Calculated properties

IrSrO₃ (space group P6₃/mmc)
functional: HSE
theoretical band gap with SOC: 0.00 eV
measured: IrSrO3 (Pnma): band gap 0 eV (a metal, no gap)

K2TiHF7 (space group P21/m)
functional: r²SCAN
theoretical VBM–CBM gap: 5.5 eV

K3Tl3NiF8 (space group R-3m)
functional: r2SCAN+U
Ni–F nearest-neighbor distance: 2.05 Å
K–F nearest-neighbor distance: 2.59 Å
Tl–F nearest-neighbor distance: 2.73 Å

InAu₂Ag₄ (space group C2/m)
functional: r²SCAN
5p orbital population per In atom (occupied states): 2.3
centroid of the occupied In 5p PDOS (EF = 0): -3.21 eV

Y2NbPd9 (space group P4/mmm)
functional: r²SCAN
Nb–Pd nearest-neighbor distance: 2.74 Å
minimum Pd–Pd interatomic distance: 2.74 Å
Y–Pd nearest-neighbor distance: 2.86 Å

AuY₄PTe₂ (space group P2/m)
functional: r2SCAN+rVV10
absorptive part ε2 of the interband dielectric function averaged from 800 to 2500 nm: 20

orthorhombic technetium hexafluoride
functional: r2SCAN+rVV10
electron effective mass along the b axis: 7.9 m0
me* along a: 10 m0
electron mass parallel to the c-axis: 10 m0

RhBa₂Sb (space group Amm2)
functional: HSE
theoretical VBM–CBM gap: 0.0 eV